DFT results

When a neutral S vacancy (site 2 of 4) in NbMo3S8 in Pmm2 (24-atom simulation cell, with respect to the elemental phases) is calculated with PET-MAD-S 1.6 (machine-learned potential) (remark: doubtful: it includes the strain energy of another functional's geometry), the formation energy E_f is 2.98 eV.

Experiment gives SiO2 (P3221) a volume of 12.56 Å³/atom (298 K, diffraction). We ran non-SCC DFTB (tight binding) on SiO2 in I-4 (remark: doubtful) and found that its average volume per atom is 14.9 A^3/atom.

We ran DFT-PBE on a neutral Sb vacancy (next to 6 Te) in a sheet of GeSb2Se2Te2 (supercell of 28 atoms) (remark: doubtful) and found that its workfunction is 5.71 eV.

When the In2GaP2As(010) surface in Imm2 (12.3 Å thick film) is calculated with DFT (LDA), the EA is 4.41 eV.

We ran DFT-PBE on RbK2AuO in P4/mmm (remark: doubtful: the gap is so narrow that the bands may be inverted) and found that its m_h* (harmonic average over directions) is 1.518 m0.

When the ordered PdGe0.5Si0.5(100) surface in Pmn2_1 (3.5 Å thick film) is calculated with DFT-PBEsol, the γ_surf is 1.36 J m⁻².

Experimentally, CaTiO3 (perovskite, Pnma) has a shear modulus of 104 GPa (isotropic aggregate value). When cubic CaTiO3 in Pm-3m is calculated with rigid-ion Morse (force field), the polycrystalline shear modulus in the Voigt-Reuss-Hill approximation is 105.1 GPa, the Young's modulus E in the Hill approximation is 263.4 GPa, the C11 is 290.4 GPa, the C12 is 121.8 GPa and the C44 is 121.7 GPa.

We ran DFT-PBEsol on the (101) surface of Bi2O2Se in I4/mmm (11.1 Å film) and found that its EA is 3.30 eV.

We ran DFT-PBE on NbVO5 in Pmn21 and found that its bulk modulus B_0 is 97 GPa.

We ran DFT-PBE on Mn4Pt5Ni7 in Cmm2 (remark: doubtful: it includes the strain energy of another functional's geometry) and found that its E_f is -0.23 eV atom⁻¹.

We ran PET-OMAD-S+D3(BJ) (machine-learned potential) on La3YGe2I4 in Pm and found that its bulk modulus B_0 is 28 GPa.

We ran rev-vdW-DF2 on a Ti substitutional on Sb (site 1 of 2) in GeSb2Se4 in R3m (doped with 12.5% titanium) (remark: doubtful: the moment doesn't fit the electron count, so bands are partly filled on this k-mesh) and found that its net magnetic moment of the simulation cell (spin only) is 0.641 μ_B and its maximum spin magnetic moment on a single atom is 0.400 μ_B.

When the MnFe3(010) surface in Cmmm (3.9 Å thick film) is calculated with PW91 (remark: doubtful), the magnetization M is 1.61 μ_B/atom.

When a neutral N vacancy in orthorhombic LiMgN (supercell of 24 atoms) is calculated with DFT-PBEsol (remark: doubtful: the moment doesn't fit the electron count, so bands are partly filled on this k-mesh), the net magnetic moment of the simulation cell (spin only) is 0.749 μ_B and the maximum spin magnetic moment on a single atom is 0.014 μ_B.

When a Ta substitutional on Nb in NbSi2 in P3_112 (1 out of 9) is calculated with DFT-r2SCAN, the DOS near E_F (about ±0.4 eV) is 0.298 states/eV per atom.

We ran DFT-PBEsol on the Ge5Si(11-20) surface in P3m1 (6.0 Å film with H-terminated surfaces) and found that its EA is 3.43 eV.